Benchmark for Ca4IrO6 (R-3c)

Lattice constant c: calculated: r²SCAN 11.14 Å | lab: 11.086 Å (K4CdCl6 type)
Lattice constant a: calculated: r²SCAN 9.321 Å | lab: 9.303 Å (rhombohedral K4CdCl6-type, single crystal, hexagonal setting, single-crystal X-ray diffraction)
Volume: calculated: HSE 12.76 Å³/atom; r²SCAN 12.72 Å³/atom; r²SCAN+rVV10 12.58 Å³/atom; PBE0 12.76 Å³/atom | lab: 12.59 Å³/atom (293 K, diffraction)